Computed values

1. tavorite-type vanadium fluorophosphate: Meep, on r2SCAN+U with the gap of HSE06 wire-grid polarisation extinction ratio for 193 nm light 12.7 dB, optical transmission through the wire-grid polarizer (WGP) at 193 nm 39 %
2. wulfenite (lead(II) molybdate): r2SCANh net spin moment 0.0 μB per atom
3. tungsten sulfoselenide (P-3m1): HSE calculated band gap 1.4 eV [lab value: WSeS (P3m1): optical gap = 1.84 eV (film, 1 layer, photoluminescence band centre)]
4. gallium(III) arsenide: phonons at Γ and the response to a field (r2SCAN) DC dielectric constant specified in the AMSET settings 13.6, effective phonon energy for polar optical scattering 36 meV
5. Au2Cd3(11-20) surface (P-3m1): r²SCAN work function 4.3 eV
6. Mg3S4Zn (P-43m): DD-RSH-CAM with spin-orbit coupling calculated difference between the lowest direct and fundamental band gaps (E_dir − Eg) in DD-RSH-CAM 0.00 eV
7. Cd2MgTe3 (Imm2), temperature: 600, bands: hse06, carriers: electrons, doping: 19: strained cells' levels (r2SCAN, without spin-orbit coupling) conduction-band deformation potential 4.5 eV
8. CsGaS3(1 1 0) surface (P21/c): r²SCAN valence band maximum below the vacuum level 4.7 eV
9. GeK2Se3 (P-1): r2SCAN+rVV10 lattice contribution to the thermal conductivity along a at 300 K (Boltzmann transport, r2SCAN functional) 0.65 W/(m K), lattice thermal conductivity along the b axis at 300 K (BTE, r2SCAN) 0.64 W/(m K), phonon thermal conductivity along the c axis at 300 K from r2SCAN Boltzmann transport calculations 0.68 W/(m K), κ-weighted median phonon MFP (r2SCAN, BTE, 300 K) 9.3 nm, mean κ_lat at 300 K with no phonon–isotope scattering (r2SCAN phonon BTE) 0.67 W/(m K), Γ_4ph/Γ_total of heat-carrying phonons at 300 K (r2SCAN, BTE) 14.5 %
10. HgZn2Se3 (Imm2): r²SCAN atomic volume 25 Å^3/atom
11. Hf3O8Ti (I-42m): r²SCAN formation enthalpy -3.6 eV per atom
12. O4SnZr (P2/c): r²SCAN calculated band gap 4.1 eV
13. Be2SeTe (I-42d): r2SCAN with independent particles and HSE06's gap, where absorption reaches 1 per μm (remark: 1.19 eV above the gap) E(α = 1 μm⁻¹) 4.14 eV
14. tusionite (B2MnO6Sn): r2SCAN+U atomic volume 10 Å^3/atom [lab value: volume = 10.15 Å³/atom (diffraction)]
15. ScSe8Ti4 (C2): r²SCAN largest atom-resolved magnetic moment 0.78 μ_B, net magnetization 0.00 T, unsigned degree of spin polarisation at EF 0.00 %, energy advantage of parallel spin alignment over the best alternative arrangement -17 meV per magnetic atom
16. Ba2TmNbO6 (Fm-3m): HSE HSE06 birefringence at 193 nm 0.018, HSE06 refractive index at 193 nm 2.31
17. Ca3N3V (Cmcm): Boltzmann equation in the hybrid HSE06 relative coherence contribution to the lattice thermal conductivity at 300 K (BTE, HSE06) 5.58 %, κL,max/κL,min at 300 K (HSE06, BTE) 1.46, κL along the lowest-κ direction at 300 K (HSE06, BTE) 6.21 W/(m K), phonon ⟨Γ/ω⟩ at 300 K (HSE06, BTE) 1.54 %, average lattice thermal conductivity at 300 K (HSE06) 7.66 W/(m K)
18. Ba5As3 (P63/mcm): r²SCAN (remark: the magnetic order is undecided) net spin moment 0.1 μB per atom
19. AuGe2Ni(01-11) surface (P-3m1), NSP calculation: r²SCAN work function 4.8 eV
20. Cu4Ho3Sn4 (C2/m): r²SCAN bulk resistivity at room temperature 22 μΩ cm
21. MoO4Sc (Pbcn): HSE06, on the structure from r2SCAN high-frequency dielectric constant 6.34
22. AgAs2Ga3Se2 (C2), temperature: 300: Boltzmann equation in r2SCAN average lattice thermal conductivity at 300 K (r2SCAN) 4.54 W/(m K), lowest directional κL at 300 K (r2SCAN, phonon BTE) 4.02 W/(m K), κph anisotropy ratio (max/min, 300 K, r2SCAN-BTE) 1.28, mean relative phonon linewidth at 300 K (BTE, r2SCAN) 1.50 %, ratio of coherence conductivity κc to total lattice thermal conductivity κL at 300 K (BTE with the r2SCAN functional) 2.00 %
23. CuMnGaS3 (I-42d), (105) surface: r²SCAN E_surf 0.6 J/m^2
24. BiCuSr (P63/mmc): r²SCAN atomic volume 28 Å^3/atom